DFT results

orthorhombic indium nickel oxide InNiO3 (space group Pnma, orthorhombic) by PET-OMat-S (machine-learned potential) => mean atomic volume 10.7 A^3/atom
α-VIr by r²SCAN+SOC => mean atomic volume 13.6 A^3/atom; vs lab value: volume 13.67 Å³/atom (diffraction)
orthorhombic CdZn2STeSe (space group I212121, orthorhombic) by PBEsol => mean atomic volume 22.2 A^3/atom
cubic Cd3SbBr3 (space group Pm-3m, cubic) by mBEEF => mean atomic volume 28.9 A^3/atom
monoclinic Y2FeRu3As2P2 (space group C2, monoclinic) by MACE-MPA-0 (machine-learned potential) => mean atomic volume 16.3 A^3/atom
rhombohedral NaLiMgCoF6 (space group R3, rhombohedral) by CAM-B3LYP => mean atomic volume 11.0 A^3/atom
Hg2Zn8S2Te3Se5 (space group C2) by r2SCAN => mean atomic volume 25.0 A^3/atom
rhombohedral NbS2H (space group R3m, rhombohedral) by r²SCAN+D3(BJ) => mean atomic volume 14.9 A^3/atom
monoclinic SrMg5Te2Se4 (space group C2, monoclinic) by HSE06 => mean atomic volume 24.0 A^3/atom
cubic TiCu3 intermetallic (space group Fm-3m, cubic) by r2SCAN => mean atomic volume 12.7 A^3/atom
monoclinic francium rubidium oxide FrRbO4 (space group C2/m, monoclinic) by r²SCAN+D3(BJ)-ATM => mean atomic volume 21.1 A^3/atom
tetragonal BaZrO3 (BZO) (space group I4/mcm, tetragonal) by HSE06 => mean atomic volume 14.7 A^3/atom; vs lab value: BaZrO3 (Pm-3m): volume 14.73 Å³/atom (diffraction)
rhombohedral MgCd4S2Te3 (space group R3m, rhombohedral) by PBEsol => mean atomic volume 29.9 A^3/atom
tetragonal Mg2Ag2In intermetallic (space group P4/mbm, tetragonal) by r²SCAN+SOC => mean atomic volume 19.7 A^3/atom
orthorhombic Fr2MgSeS (space group Ima2, orthorhombic) by PET-MAD-S 1.6 (machine-learned potential) => mean atomic volume 36.5 A^3/atom
tetragonal Sc2Ag3 intermetallic (space group I4/mmm, tetragonal) by MACE-MPA-0 (machine-learned potential) => mean atomic volume 19.7 A^3/atom
orthorhombic Fe8Ga intermetallic (space group Immm, orthorhombic) by r2SCAN (remark: doubtful) => mean atomic volume 12.0 A^3/atom
orthorhombic lanthanum aluminum oxide La3AlO (space group Cmcm, orthorhombic) by SevenNet-l3i5 (machine-learned potential) => mean atomic volume 25.4 A^3/atom
rhombohedral Sc2AsSe (space group R-3m, rhombohedral) by MACE-MPA-0 (machine-learned potential) => mean atomic volume 20.7 A^3/atom
monoclinic Cu2CdGeSSe3 (space group Cm, monoclinic) by LDA => mean atomic volume 21.7 A^3/atom
orthorhombic potassium zirconium fluoride KZrF5 (space group Immm, orthorhombic) by HSE06 => mean atomic volume 20.6 A^3/atom; vs lab value: KZrF5 (P-1): volume 13.64 Å³/atom (293 K, diffraction)
orthorhombic cesium gallium hydride CsGaH4 (space group Pnma, orthorhombic) by r2SCAN => mean atomic volume 19.3 A^3/atom
tetragonal Ta4FeZn intermetallic (space group P4/mcc, tetragonal) by r2SCAN => mean atomic volume 16.2 A^3/atom
hexagonal LaIrZn intermetallic (space group P-6m2, hexagonal) by GAM (remark: doubtful: it relaxed to a cell whose proportions differ from the given one's by over 8%) => mean atomic volume 22.7 A^3/atom